r2SCAN predicts that Ge substituting for W in scheelite-type BaWO4 (I41/a) (25% Ge) has a unit-cell parameter a of 5.633 angstrom, a lattice constant c of 12.70 angstrom, an average distance from the dopant site to its 4 nearest neighbors of 1.757 angstrom and a relative change in mean atomic volume of -0.273 %.

WC gives the (10-11) surface of NiSnO3 (R-3) (8.6 Å film) an E_vac − E_VBM of 5.86 eV.

MACE-MPA-0 (machine-learned potential) gives Co1 Cu1 K8 P4 (#10) a mean atomic volume of 33.8 A^3/atom.

mBEEF gives the (001) surface of TaPt2 (Pnma) (12.8 Å film) a DOS near E_F (about ±0.2 eV) of 0.476 states/eV per atom.

r2SCAN gives a neutral Y antisite on the Cu site in Ca1 Cu2 Ge2 Y1 (#164) (24-atom host supercell) an average nearest-neighbor outward relaxation at the defect site of 0.077 angstrom and a largest displacement magnitude among host-lattice atoms of 0.386 angstrom.

LDA gives RuCo2Ni (P4/mmm) (remark: doubtful: it includes the strain energy of another functional's geometry) a formation energy of 0.21 eV/atom.

r²SCAN+rVV10 predicts that a neutral vacancy on the W sublattice in manganese tungsten oxide (#63) (36-atom host supercell) (remark: not the ground state) has a total spin magnetic moment of the cell of 26 μB and a max. atomic spin moment m_s of 4.252 μB.

optB88-vdW gives the (110) facet of P1 S3 Tl1 (#71) (d_slab = 15.4 Å) an E_vac − E_VBM of 5.82 eV.

vdW-DF-cx predicts that Pt1 Ta2 (#140) has a mean atomic volume of 17.4 A^3/atom.

PBEsol predicts that a neutral vacancy on the F sublattice in F6 Hg1 Mn1 (#148) (32-atom host supercell, chemical potentials taken from the elemental phases) has a ΔE_f of 3.04 eV.

PET-OMAD-S (machine-learned potential) predicts that a Ge dopant on a Sb site in La1 Sb1 Sn2 (#123) (substitution level 1/8) has an energy of substitution of 0.29 eV.

r2SCAN predicts that Sn1 Ti2 (#194) has a mean atomic volume of 18.2 A^3/atom. Experiment gives it a volume of 17.81 Å³/atom (diffraction).